Computed values

Compound  Symmetry  Case  Method  Remark  Result  measured
TaRuCo intermetallic  P6<sub>3</sub>/mmc  +1.5% uniaxial strain along [0001]  HSE06 hybrid DFT  without LO-TO splitting  maximum zone-center phonon frequency (no LO-TO splitting) 271 1/cm  -
LuBO3  Pmmn  -  DFT-LDA  -  cell volume per atom 11 Å3/atom  LuBO3 (R-3c): volume 11.31 Å³/atom (diffraction)